Simulation summary

At the DFT-r2SCAN level, MgZrMn4 (space group F-43m) shows a largest spin moment within a sphere of 3.38 μB and a best other order less best altermagnet of -51 meV per magnetic atom.
According to r²SCAN+rVV10, monoclinic Fr<sub>3</sub>TiTe<sub>3</sub> (space group C2/m) has a largest spin moment within a sphere of 0.47 μB.
At the DFT-r2SCAN level, triclinic FeRu<sub>4</sub>Ir<sub>7</sub> (space group P-1) shows a largest spin moment within a sphere of 3.15 μB.
According to r²SCAN+U, monoclinic Co<sub>3</sub>Nb(PO<sub>4</sub>)<sub>4</sub> (space group Pm) has a largest spin moment within a sphere of 2.97 μB.
According to r²SCAN+rVV10, triclinic IrN<sub>2</sub>Cl<sub>4</sub> (space group P-1) has a largest spin moment within a sphere of 0.36 μB.
According to DFT-r2SCAN, rhombohedral Fe<sub>3</sub>CuSb<sub>12</sub> (space group R-3) has a largest spin moment within a sphere of 1.62 μB.
At the DFT-r2SCAN level, triclinic ZrMn<sub>11</sub>B (space group P1) shows a largest spin moment within a sphere of 3.56 μB.
According to DFT-r2SCAN, hexagonal Mn<sub>2</sub>ZnC (space group P6<sub>3</sub>/mmc) has a largest spin moment within a sphere of 2.55 μB, a mean spin splitting in the top 1 eV of filled states of 0.041 eV, a mean spin splitting in the bottom 1 eV of empty states of 0.029 eV, a largest spin polarisation of a current of 0.0 % and a best other order less best altermagnet of 3.4 meV per magnetic atom.
At the r²SCAN+U level, orthorhombic Cs<sub>2</sub>ZnCoO<sub>4</sub> (space group Fddd) shows a largest spin moment within a sphere of 2.96 μB.
According to DFT-r2SCAN, Cu2MnSiS4 (space group Pmn21) has a largest spin moment within a sphere of 4.17 μB and a best other order less best altermagnet of -5.4 meV per magnetic atom. Experiment gives Cu2MnSiS4 (Pmn21) an ordered moment of 4.1 μB (for Mn, give or take 0.1, at 2 K, by neutron diffraction, on a powder).
According to DFT-r2SCAN, orthorhombic Ti<sub>2</sub>Ge (space group Pnma) has a largest spin moment within a sphere of 0.67 μB and a best other order less best altermagnet of -8.0 meV per magnetic atom.
According to r²SCAN+U, triclinic Sr<sub>3</sub>LaMn<sub>2</sub>W<sub>2</sub>O<sub>12</sub> (space group P1) has a largest spin moment within a sphere of 4.16 μB.
According to DFT-r2SCAN, rhombohedral La<sub>3</sub>Co<sub>2</sub>Ni<sub>7</sub> (space group R-3m) has a largest spin moment within a sphere of 1.72 μB.
At the r²SCAN+rVV10 level, tetragonal BaMnBiF (space group P4/nmm) shows a largest spin moment within a sphere of 4.27 μB.
According to DFT-r2SCAN, ZrMoFe (space group Amm2) has a largest spin moment within a sphere of 2.64 μB and a best other order less best altermagnet of -265 meV per magnetic atom.
At the DFT-r2SCAN level, cubic K<sub>4</sub>Zn<sub>3</sub>PdF<sub>12</sub> (space group Im-3m) shows a largest spin moment within a sphere of 1.39 μB.
According to DFT-r2SCAN, tetragonal Hf<sub>4</sub>CoGa (space group P4/mcc) has a largest spin moment within a sphere of 0.16 μB.
At the r²SCAN+U level, Li3TiV2O6 (space group P-1) shows a largest spin moment within a sphere of 1.73 μB.
At the DFT-r2SCAN level, hexagonal HfTi<sub>3</sub>In<sub>3</sub> (space group P6<sub>3</sub>/m) shows a largest spin moment within a sphere of 0.91 μB.
At the r²SCAN+U level, CaMnO<sub>12</sub>P<sub>4</sub> (space group C2/c, No. 15) shows a largest spin moment within a sphere of 4.25 μB, a mean spin splitting in the top 1 eV of filled states of 0.003 eV and a mean spin splitting in the bottom 1 eV of empty states of 0.013 eV.
At the DFT-r2SCAN level, orthorhombic ZrMn<sub>4</sub>Ge<sub>6</sub> (space group Fmm2) shows a largest spin moment within a sphere of 2.30 μB and a best other order less best altermagnet of -64 meV per magnetic atom.
According to DFT-r2SCAN, MnCo4Al5 (space group P4/mmm) has a largest spin moment within a sphere of 2.74 μB.
At the DFT-r2SCAN level, cubic V<sub>6</sub>GaGe (space group Pm-3) shows a largest spin moment within a sphere of 0.96 μB.
According to DFT-r2SCAN, rhombohedral Mn<sub>2</sub>GaCr<sub>3</sub>Se<sub>8</sub> (space group R-3m) has a largest spin moment within a sphere of 4.22 μB.
According to DFT-r2SCAN, hexagonal MgCr<sub>6</sub>P<sub>4</sub> (space group P-6m2) has a largest spin moment within a sphere of 2.79 μB.
At the r²SCAN+U+rVV10 level, CsTlFe2Cl6 (space group C2/c) shows a largest spin moment within a sphere of 3.47 μB and a best other order less best altermagnet of -0.4 meV per magnetic atom.
According to r²SCAN+U, triclinic PdCrF<sub>6</sub> (space group P-1) has a largest spin moment within a sphere of 2.29 μB.
According to DFT-r2SCAN, monoclinic CrPd<sub>6</sub>Cu<sub>2</sub> (space group C2/m) has a largest spin moment within a sphere of 3.14 μB.
According to DFT-r2SCAN, tetragonal Zr<sub>3</sub>Co<sub>2</sub>Zn (space group P4/mmm) has a largest spin moment within a sphere of 1.56 μB.
At the DFT-r2SCAN level, Ca2Ni4RuGe3 (space group P-4m2) shows a largest spin moment within a sphere of 0.97 μB.
According to DFT-r2SCAN, MgCu2-type ZrV<sub>2</sub> has a largest spin moment within a sphere of 1.18 μB, a mean spin splitting in the top 1 eV of filled states of 0.085 eV, a mean spin splitting in the bottom 1 eV of empty states of 0.11 eV, a largest spin polarisation of a current of 17 % and a best other order less best altermagnet of 0.4 meV per magnetic atom.
According to DFT-r2SCAN, cubic Mg<sub>11</sub>Co<sub>2</sub> (space group I-43m) has a largest spin moment within a sphere of 1.63 μB, a mean spin splitting in the top 1 eV of filled states of 0.080 eV, a mean spin splitting in the bottom 1 eV of empty states of 0.065 eV, a largest spin polarisation of a current of 43 % and a best other order less best altermagnet of 12 meV per magnetic atom.